Computed values

rock salt barium monoselenide in Fm-3m, (001) surface plane, 6.6 Å thick film by DFT-PBEsol => EA 2.23 eV; vs lab value: BaSe (cubic, Fm-3m): electron affinity 0.95 eV (298 K)
GaAlP2 in R3m, (11-20) surface, 9.7 Å film by WC => VBM depth below vacuum 5.37 eV
ScInN2 in P4/mmm, neutral Sc vacancy, 32-atom cell by DFT-PBEsol (remark: doubtful: the moment doesn't fit the electron count, so bands are partly filled on this k-mesh) => total magnetization of the cell 2.198 μ_B, maximum spin magnetic moment on a single atom 0.277 μ_B
TiSSe in P3m1, sheet, 1 layer by PBE+D3(BJ) => formation enthalpy -1.17 eV per atom
Cd2S3Se2Zn3 in R3m by PET-OMat-S (machine-learned potential) => wavenumber of the lowest-lying optical phonon at the Brillouin zone centre (negative if imaginary) 32.24 1/cm
GeSeSnTe in R3m, (11-20) surface plane, 8.3 Å thick film by DFT (LDA) => EA 4.19 eV
CdHgSTe in R3m, (11-20) surface plane, 8.7 Å thick film by DFT-HSE06 => theoretical bandgap 1.70 eV
Hg4Se3Te in P-43m by SevenNet-l3i5 (machine-learned potential) => formation enthalpy -0.19 eV per atom
copper monoxide in P4_2/mmc, neutral V_Cu center, 32-atom host supercell by DFT-PBE => DOS near E_F (about ±0.4 eV) 0.548 states/eV per atom
L12 ZrIr3 in Pm-3m, (111) surface, 4.6 Å film by DFT-PBEsol (remark: doubtful: it includes the strain energy of another functional's geometry) => specific surface energy 2.63 J/m2
TaMoS3Te in P3m1, neutral Ta vacancy, 24-atom cell, from the pure elements by MACE-MPA-0 (machine-learned potential) (remark: doubtful: it includes the strain energy of another functional's geometry) => E_f 5.13 eV
GeO4Ti in Cmmm, (010) surface plane, 12.9 Å thick film by DFT (LDA) => EA 6.81 eV
AgPS3 in C2/m, (110) surface plane, 5.7 Å thick film by HSE06@PBE => VBM depth below vacuum 6.50 eV
tetradymite-type Sb2SeTe2 in R-3m by PBE+D3(BJ) => cell volume per atom 29.6 Å³/atom; vs lab value: volume 30.32 Å³/atom (302 K, diffraction)
IrNi in P4/mmm by DFT-PBE => DOS near E_F (about ±0.2 eV) 1.282 states/eV per atom, average v_F 3.777 10⁵ m/s
breithauptite (NiSb) in P63/mmc, neutral Sb vacancy, 48-atom cell, Sb-rich by DFT (LDA) (remark: doubtful: it includes the strain energy of another functional's geometry) => E_f 2.76 eV
GeO8Sn2Ti in R3m by DFT-PBEsol (remark: doubtful: the cell and its end members may not have kept one structure) => GeTi3O8–GeSn3O8 mixing energy (R3m endmembers as reference) -16.80 meV/atom
alpha-sodium aluminum dioxide in R-3m, (11-20) surface plane, 8.6 Å thick film by DFT-PBEsol => mean nearest-neighbour (NN) spacing 1.964 Å, z_max − z_min of the slab's atomic positions 7.895 Å, smallest interatomic separation 1.765 Å
AlNbO4 in Cmmm, (010) surface, 9.7 Å film by DFT-PBE => EA 5.68 eV
AlAs2B in R3m, (11-20) surface plane, 9.3 Å thick film by DFT-PBE => mean nearest-neighbour (NN) spacing 2.163 Å, z_max − z_min of the slab's atomic positions 8.358 Å, smallest interatomic separation 2.058 Å
niobium(II) oxide in Pm-3m, (110) surface plane, 9.9 Å thick film by DFT-PBE => WF 3.15 eV
W3MoSe8 in P-6m2, neutral Se vacancy (site 3 of 4), 36-atom cell by PBE+D3(BJ) => average outward displacement of the defect's nearest neighbors -0.079 Å, maximum atomic displacement in the host lattice 0.089 Å
NiAs-type chromium(II) telluride by RPBE => DOS near E_F (about ±0.4 eV) 0.543 states/eV per atom, electron spin polarization in an energy window around E_F 54.55 %, maximum spin magnetic moment on a single atom 3.663 μ_B; vs lab value: ordered moment 2.45 μB (NiAs type, for Cr)
Ag2AsKO4 in I-42m, (100) surface plane, 5.9 Å thick film by revPBE+D3(BJ) => theoretical smallest direct gap 1.056 eV